compound & space group & system & theory & result & measured \\
\hline
HfZr2TiSi4 & Pm & - & DFT (PBE) & a 6.892 angstrom; b-axis lattice constant 3.763 angstrom; unit cell dimension c 10.45 angstrom; mass density 6.386 g/cm3; mean nearest-neighbour distance 2.573 angstrom; lattice parameter β (conventional cell) 90.47 ° & - \\
ordered In$_{0.5}$GaAl$_{0.5}$O$_{3}$ & R3, no. 146 & - & r2SCAN meta-GGA & a 5.070 angstrom; unit cell dimension c 13.64 angstrom; mass density 6.186 g/cm3; mean nearest-neighbour distance 1.935 angstrom; minimum distance from O to its nearest neighbors 1.911 angstrom; longest O–neighbour distance in the first coordination sphere 2.266 angstrom & - \\
ordered SnSi$_{1.5}$Ge$_{0.5}$C$_{2}$ & P3m1, no. 156 & - & rev-vdW-DF2 & a 3.168 angstrom; unit cell dimension c 16.80 angstrom; mass density 5.030 g/cm3; mean nearest-neighbour distance 2.042 angstrom; minimum distance from Si to its nearest neighbors 1.857 angstrom; longest Si–neighbour distance in the first coordination sphere 1.929 angstrom & - \\
Ta3C2Si & P63/mmc & -0.5% biaxial strain in the (0001) plane & r2SCAN meta-GGA & a 3.144 angstrom; mass density 12.92 g/cm3; mean nearest-neighbour distance 2.277 angstrom; minimum distance from C to its nearest neighbors 2.194 angstrom; longest C–neighbour distance in the first coordination sphere 2.231 angstrom & - \\
O6 Pb1 Sn2 Sr1 & I$\bar{4}$2m, no. 121 & -1.5% uniaxial strain along [110] & DFT (PBE) & a 5.722 angstrom; unit cell dimension c 8.419 angstrom; mass density 7.571 g/cm3; mean nearest-neighbour distance 2.184 angstrom; minimum distance from Sn to its nearest neighbors 2.059 angstrom; longest Sn–neighbour distance in the first coordination sphere 2.107 angstrom & - \\
Al1 As6 Ga3 In2 & P3m1, no. 156 & +1% biaxial strain in the (0001) plane & DFT (PBEsol) & a 4.147 angstrom; unit cell dimension c 20.07 angstrom; mass density 5.085 g/cm3; mean nearest-neighbour distance 2.486 angstrom; minimum distance from As to its nearest neighbors 2.446 angstrom; longest As–neighbour distance in the first coordination sphere 2.631 angstrom & - \\
Pb3 S2 Se1 & C2/m, no. 12 & - & DFT (PBE) & a 14.24 angstrom; b-axis lattice constant 4.291 angstrom; unit cell dimension c 12.18 angstrom; mass density 7.549 g/cm3; mean nearest-neighbour distance 3.012 angstrom; lattice parameter β (conventional cell) 115.3 ° & - \\
Nb1 O4 Ti1 & I$\bar{4}$m2, no. 119 & +0.8% biaxial strain in the (001) plane & DFT (PBE) & a 3.957 angstrom; unit cell dimension c 9.669 angstrom; mass density 4.493 g/cm3; mean nearest-neighbour distance 2.017 angstrom; minimum distance from Nb to its nearest neighbors 2.015 angstrom; longest Nb–neighbour distance in the first coordination sphere 2.018 angstrom & - \\
Hg2 Na1 Sr1 & Fm$\bar{3}$m, no. 225 & - & DFT (PBEsol) & a 7.626 angstrom; mass density 7.665 g/cm3; mean nearest-neighbour distance 3.302 angstrom & - \\
Hf6 Ni1 Sb2 & P$\bar{6}$2m, no. 189 & +1% biaxial strain in the (0001) plane & DFT (PBEsol) & a 7.699 angstrom; unit cell dimension c 3.541 angstrom; mass density 12.55 g/cm3; mean nearest-neighbour distance 2.778 angstrom; minimum distance from Ni to its nearest neighbors 2.563 angstrom; longest Ni–neighbour distance in the first coordination sphere 2.563 angstrom & unstrained Hf6 Ni1 Sb2 (P-62m): a = 7.656, c = 3.621 Å (single crystal, single-crystal X-ray diffraction) \\
Al2 Ca1 O6 Zr1 & R32, no. 155 & at 3 GPa & DFT (PBEsol) & a 5.187 angstrom; unit cell dimension c 12.44 angstrom; mass density 4.836 g/cm3; mean nearest-neighbour distance 1.924 angstrom; minimum distance from Al to its nearest neighbors 1.844 angstrom; longest Al–neighbour distance in the first coordination sphere 1.914 angstrom & - \\
Ag1 F11 Fe1 Zr2 & C2/m, no. 12 & - & PBE+U & a 9.442 angstrom; b-axis lattice constant 7.008 angstrom; unit cell dimension c 7.866 angstrom; lattice parameter β (conventional cell) 115.9 ° & - \\
Hf2Zr3O10 & I4/mmm & +3.6% biaxial strain in the (001) plane & DFT (PBEsol) & a 3.698 angstrom; unit cell dimension c 24.94 angstrom; mass density 7.700 g/cm3; mean nearest-neighbour distance 2.227 angstrom; minimum distance from Zr to its nearest neighbors 2.233 angstrom; longest Zr–neighbour distance in the first coordination sphere 2.235 angstrom & - \\
Mn1 N2 O6 & Pa$\bar{3}$, no. 205 & - & DFT (PBEsol) & a 7.644 angstrom; mass density 2.661 g/cm3; mean nearest-neighbour distance 1.361 angstrom; minimum distance from N to its nearest neighbors 1.260 angstrom; longest N–neighbour distance in the first coordination sphere 1.260 angstrom & a = 7.527 Å (diffraction); Mn1 N2 O6 (orthorhombic): density = 2.2 g/cm³ (298 K) \\
Fe3GeS4O & P-6m2 & +1.2% biaxial strain in the (0001) plane & DFT (PBE) & a 7.122 angstrom; unit cell dimension c 3.560 angstrom; mass density 4.081 g/cm3; mean nearest-neighbour distance 2.233 angstrom; minimum distance from S to its nearest neighbors 2.321 angstrom; longest S–neighbour distance in the first coordination sphere 2.501 angstrom & - \\
ordered W$_{0.5}$Mo$_{0.5}$N & Imm2, no. 44 & -1% uniaxial strain along [100] & r2SCAN meta-GGA & a 2.834 angstrom; b-axis lattice constant 5.755 angstrom; unit cell dimension c 4.970 angstrom; mass density 12.61 g/cm3; mean nearest-neighbour distance 2.164 angstrom; minimum distance from Mo to its nearest neighbors 2.169 angstrom & - \\